Computed values

[HSE06@PBE] MgZn3O4 (space group Pmm2), -2% biaxial strain in the (001) plane: calculated energy band gap = 3.0 eV; vs observed: MgZn3O4 (alloy, P63mc): band gap = 3.83 eV (film, optical absorption)
[DFT-r2SCAN] InBSb2 (space group P-4m2), +3% uniaxial strain along [001] (remark: doubtful): near-Fermi-level density of states (DOS, window half-width ≈ 0.2 eV) = 0.099 states/eV per atom
[DFT (LDA)] Hg2O (space group Pn-3m), at 0.5 GPa: average volume per atom = 22 Å3/atom
[DFT-PBE] TeSMo2O12 (space group I4mm) (remark: doubtful): hole effective mass (harmonic mean over directions) = 2.023 m₀
[PBE+D3(BJ)] ordered W0.75Mo0.25Se2 (space group P-6m2), +1% biaxial strain in the (0001) plane: average volume per atom = 20 Å3/atom
[DFT (LDA)] MnP-type NiSi (space group Pnma), -3% biaxial strain in the (010) plane, other dimensions held (remark: doubtful: the k-mesh, or the interpolation on it, may be too coarse): near-Fermi-level density of states (DOS, window half-width ≈ 0.2 eV) = 0.221 states/eV per atom
[MACE-MPA-0 (machine-learned potential)] HfN (space group P63/mmc), +3.6% uniaxial strain along [0001] (remark: without LO-TO splitting): top zone-centre optical mode = 519 1/cm
[DFT-PBEsol] rutile MoO2 (space group P42/mnm): largest on-site spin moment = 1.675 Bohr magnetons